{"formula": "PbPd2Y2", "sg": "P4/mbm, no. 127", "xc": "PBEsol", "atomic volume [A^3/atom]": 22, "experimental value": "volume = 21.95 Å³/atom (diffraction)"}
{"formula": "tetragonal SnF2 (001) surface", "case": "10.3 Å thick film", "xc": "HSE06@PBE", "conduction band minimum below the vacuum level [eV]": 2.3}
{"formula": "ordered NbWS2.5Se1.5", "sg": "P3m1, no. 156", "xc": "PBE+D3(BJ)", "second-order elastic constant C44 [GPa]": 11.77}
{"formula": "MoZrN2 (11-20) surface", "sg": "P-6m2, no. 187", "case": "5.5 Å thick film", "xc": "PBE", "work function [eV]": 3.3}
{"formula": "Sn2CGe (100) surface", "sg": "Pmn2_1, no. 31", "case": "5.8 Å thick film", "xc": "LDA", "remark": "doubtful: it includes the strain energy of another functional's geometry", "γ_surf [J m-2]": 1.1}
{"formula": "ordered NaZnAs0.5Sb0.5", "sg": "P4mm, no. 99", "case": "neutral Zn antisite on the Na site (9-fold site), 24-atom host supercell, chemical potentials taken from the elemental phases", "xc": "PET-OMat-S (machine-learned potential)", "ΔE_f [eV]": 1.6}
{"formula": "RuO2", "sg": "P42/mnm", "case": "neutral O interstitial, 24-atom cell, Ru-rich", "xc": "PBE", "remark": "doubtful: it includes the strain energy of another functional's geometry", "ΔE_f [eV]": 4.9}
{"formula": "CuCaP", "sg": "P6_3/mmc, no. 194", "case": "Hg-for-Cu substitution, site fraction 1/8", "xc": "r2SCAN", "a-axis lattice constant [Å]": 4.038, "unit-cell parameter c [Å]": 8.030, "average distance from the dopant site to its 3 nearest neighbors [Å]": 2.493, "volumetric strain based on volume per atom [%]": 3.149}